DFT results

Pd2AgGa [P4/mmm]
functional: r2SCAN+SOC
volume: 15.2 Å³/atom

TiO [P-62m], biaxial ε∥ = -0.8%, (10-10) plane
functional: r²SCAN
volume: 10.1 Å³/atom
measured: unstrained TiO (Fm-3m): volume 9.11 Å³/atom (diffraction)

Tl2HSBr [P2_1/m], +2% axial strain in the [100] direction
functional: r²SCAN
volume: 27.4 Å³/atom

PbS2 [Pnnm]
functional: HSE06
volume: 28.2 Å³/atom

CuBiZrS4 [Imma]
functional: r²SCAN
volume: 22.3 Å³/atom

HfZrTiN3 [P6_3mc]
functional: r²SCAN
volume: 11.1 Å³/atom

BaSrZrPdO6 [F-43m]
functional: LC-ωPBE
volume: 13.1 Å³/atom

GaAl3P2Bi2 [R3m], +1.5% biaxial strain in the (0001) plane
functional: PBEsol
volume: 26.3 Å³/atom

YTiNO2 [I2_12_12_1]
functional: rVV10
volume: 11.9 Å³/atom

BaRh2GaAs [I4mm], biaxial ε∥ = -0.5%, (100) plane
functional: HSE06
volume: 21.0 Å³/atom

ScGe [Cmcm]
functional: PET-OMAD-S (machine-learned potential)
volume: 18.5 Å³/atom

CsRbHgO2 [I4mm]
functional: LAK
volume: 27.1 Å³/atom

SrPdAl3 [I4mm]
functional: PET-OMat-S (machine-learned potential)
volume: 21.2 Å³/atom

CaLi2As2 [P-3m1]
functional: r²SCAN
volume: 21.2 Å³/atom

MgZnO2 [Pmmn], biaxial ε∥ = +3%, (100) plane
functional: optB88-vdW
volume: 10.3 Å³/atom

Ba2LaTaO6 [R-3], +0.8% axial strain in the [1-100] direction
functional: r2SCAN-L
volume: 16.2 Å³/atom